Computed values

Calculations on TeO2 (space group #14) (temperature: 300, bands: hse06, carriers: holes, doping: 19) with derived from HSE06 and from r2SCAN's bands fitted to HSE06's (with spin-orbit coupling) yield a calculated fundamental gap including spin–orbit effects of 3.43 eV. Experiment gives TeO2 (P41212) a band gap of 3.58 eV (powder, 295 K, diffuse reflectance).
With derived from HSE06 and from r2SCAN's bands with HSE06's correction to the gap (with spin-orbit coupling), we obtain for half-Heusler ScRhTe (temperature: 300, carriers: electrons, doping: 19) a calculated fundamental gap including spin–orbit effects of 0.93 eV.
Calculations on SnICl (space group #62) (temperature: 300, bands: hse06, carriers: holes, doping: 19) with derived from HSE06 and from r2SCAN's bands fitted to HSE06's (with spin-orbit coupling) yield a calculated fundamental gap including spin–orbit effects of 2.96 eV.
Calculations on CaSnTe2 (space group #166) (temperature: 300, carriers: holes, doping: 19) with r2SCAN's bands with HSE06's correction to the gap (with spin-orbit coupling) yield a calculated fundamental gap including spin–orbit effects of 1.29 eV.
Calculations on Tm2O2S (space group P-3m1) with derived from HSE06 and from r2SCAN's bands with HSE06's correction to the gap (with spin-orbit coupling) (remark: 4f levels left out) yield a calculated fundamental gap including spin–orbit effects of 4.08 eV.
With derived from HSE06 and from r2SCAN's bands with HSE06's correction to the gap (with spin-orbit coupling), we obtain for SrMg2N2 (space group P-3m1) a calculated fundamental gap including spin–orbit effects of 2.95 eV.
Calculations on Li3InAl4Te8 (space group #81) with HSE06 hybrid DFT yield a calculated fundamental gap including spin–orbit effects of 1.05 eV.
With HSE06 hybrid DFT, we obtain for Ba4ZnSn2WO12 (space group #123) a calculated fundamental gap including spin–orbit effects of 2.78 eV.
Calculations on rhombohedral perovskite CsGeCl3 (temperature: 300, carriers: holes, doping: 18) with r2SCAN's bands with HSE06's correction to the gap (with spin-orbit coupling) yield a calculated fundamental gap including spin–orbit effects of 2.34 eV.
Calculations on MgSb2I2 (space group #166) (temperature: 300, bands: hse06, carriers: holes, doping: 19) with derived from HSE06 and from r2SCAN's bands fitted to HSE06's (with spin-orbit coupling) yield a calculated fundamental gap including spin–orbit effects of 1.56 eV.
With derived from HSE06 and from r2SCAN's bands fitted to HSE06's (with spin-orbit coupling), we obtain for La2O2Te (space group #139) (temperature: 300, bands: hse06, carriers: holes, doping: 19) a calculated fundamental gap including spin–orbit effects of 2.58 eV.
Calculations on Na3Sc7S12 (space group #12) (temperature: 300, bands: hse06, carriers: holes, doping: 19) with derived from HSE06 and from r2SCAN's bands fitted to HSE06's (with spin-orbit coupling) yield a calculated fundamental gap including spin–orbit effects of 2.29 eV.
Calculations on KHoS2 (space group #166) (temperature: 300, carriers: holes, doping: 19) with r2SCAN's bands with HSE06's correction to the gap (with spin-orbit coupling) (remark: 4f levels left out) yield a calculated fundamental gap including spin–orbit effects of 3.09 eV.
Calculations on Sr6PbSn2Se9 (space group #8) with HSE06 hybrid DFT yield a calculated fundamental gap including spin–orbit effects of 2.09 eV.
Calculations on LuSI (space group R-3m) (temperature: 300, carriers: holes, doping: 19) with derived from HSE06 and from r2SCAN's bands with HSE06's correction to the gap (with spin-orbit coupling) yield a calculated fundamental gap including spin–orbit effects of 3.13 eV.
Calculations on PtI2 (space group #14) (temperature: 300, carriers: electrons, doping: 19) with r2SCAN's bands with HSE06's correction to the gap (with spin-orbit coupling) yield a calculated fundamental gap including spin–orbit effects of 1.46 eV.
Calculations on La2Hf3O9 (space group #26) with HSE06 hybrid DFT yield a calculated fundamental gap including spin–orbit effects of 5.81 eV.
Calculations on SrCu2O2 (space group #141) (temperature: 300, bands: hse06, carriers: holes, doping: 19) with derived from HSE06 and from r2SCAN's bands fitted to HSE06's (with spin-orbit coupling) yield a calculated fundamental gap including spin–orbit effects of 3.13 eV. Experimentally, it has an optical gap of 3.34 eV (at an unstated temperature, by spectroscopic ellipsometry, on a polycrystal).
Calculations on ICl (space group #14) with derived from HSE06 and from r2SCAN's bands fitted to HSE06's (with spin-orbit coupling) yield a calculated fundamental gap including spin–orbit effects of 2.58 eV.
With r2SCAN's bands with HSE06's correction to the gap (with spin-orbit coupling), we obtain for AgHoTe2 (space group #113) (remark: 4f levels left out) a calculated fundamental gap including spin–orbit effects of 1.36 eV.
With derived from HSE06 and from r2SCAN's bands with HSE06's correction to the gap (with spin-orbit coupling), we obtain for CaAlTeBr3 (space group #156) (temperature: 300, carriers: holes, doping: 19) a calculated fundamental gap including spin–orbit effects of 3.23 eV.
Calculations on LiBi(CO3)2 (space group R-3) (gap: HSE06, wavelength: 589, thickness: 500) with HSE06 (with r2SCAN's spin-orbit coupling added) yield a calculated fundamental gap including spin–orbit effects of 4.33 eV and a calculated difference between the minimum direct and fundamental band gaps including spin–orbit coupling of 0.09 eV.
Calculations on SrH2 (space group #225) (temperature: 300, carriers: holes, doping: 19) with derived from HSE06 and from r2SCAN's bands with HSE06's correction to the gap (with spin-orbit coupling) yield a calculated fundamental gap including spin–orbit effects of 1.79 eV.
With derived from HSE06 and from r2SCAN's bands with HSE06's correction to the gap (with spin-orbit coupling), we obtain for Sm2O2S (space group #164) (remark: 4f levels left out) a calculated fundamental gap including spin–orbit effects of 3.89 eV.
Calculations on Li3VO4 (space group #121) (temperature: 900, carriers: electrons, doping: 19) with r2SCAN's bands with HSE06's correction to the gap (with spin-orbit coupling) yield a calculated fundamental gap including spin–orbit effects of 5.74 eV. In experiments on Li3VO4 (Pmn21), the optical gap is 3.87 eV (single crystal, UV-visible transmission edge).
Calculations on Ga2Al4O9 (space group P-3c1) (temperature: 300, bands: hse06, carriers: holes, doping: 19) with derived from HSE06 and from r2SCAN's bands fitted to HSE06's (with spin-orbit coupling) yield a calculated fundamental gap including spin–orbit effects of 6.57 eV.
With derived from HSE06 and from r2SCAN's bands fitted to HSE06's (with spin-orbit coupling), we obtain for MgZnO2 (space group #26) (temperature: 300, bands: hse06, carriers: holes, doping: 19) a calculated fundamental gap including spin–orbit effects of 3.84 eV. In the lab, Mg0.5Zn0.5O (alloy) shows a band gap of 4.5 eV (film, metastable solid solution).
Calculations on MgZnGeSe4 (space group #82) (temperature: 300, carriers: holes, doping: 19) with derived from HSE06 and from r2SCAN's bands with HSE06's correction to the gap (with spin-orbit coupling) yield a calculated fundamental gap including spin–orbit effects of 2.78 eV.
With derived from HSE06 and from r2SCAN's bands fitted to HSE06's (with spin-orbit coupling), we obtain for alpha-BeO (temperature: 300, bands: hse06, carriers: holes, doping: 19) a calculated fundamental gap including spin–orbit effects of 9.57 eV. In experiments on BeO (P63mc), the band gap is 10.6 eV (wurtzite).
With derived from HSE06 and from r2SCAN's bands fitted to HSE06's (with spin-orbit coupling), we obtain for PdPtSBr2 (space group #8) (temperature: 300, bands: hse06, carriers: electrons, doping: 19) a calculated fundamental gap including spin–orbit effects of 1.56 eV.
With derived from HSE06 and from r2SCAN's bands with HSE06's correction to the gap (with spin-orbit coupling), we obtain for LuAgSe2 (space group P-3m1) (temperature: 300, carriers: holes, doping: 19) a calculated fundamental gap including spin–orbit effects of 1.84 eV.
Calculations on BiScBr6 (space group R3) (temperature: 300, bands: hse06, carriers: holes, doping: 19) with derived from HSE06 and from r2SCAN's bands fitted to HSE06's (with spin-orbit coupling) yield a calculated fundamental gap including spin–orbit effects of 3.18 eV.